Formula; Symmetry; System; measured; Functional; Result
ZnAl2O4 spinel; Fd-3m; at 3 GPa; ZnAl2O4 (Fd-3m) at ambient pressure: volume = 9.46 Å³/atom (diffraction); rigid-ion Morse (force field); mean atomic volume 9.2 Å3/atom
K₄CdSb₂; #166; -; -; PET-MAD-S 1.6 (machine-learned potential); lowest ω_opt(Γ) (< 0 if imaginary) 24.98 cm^-1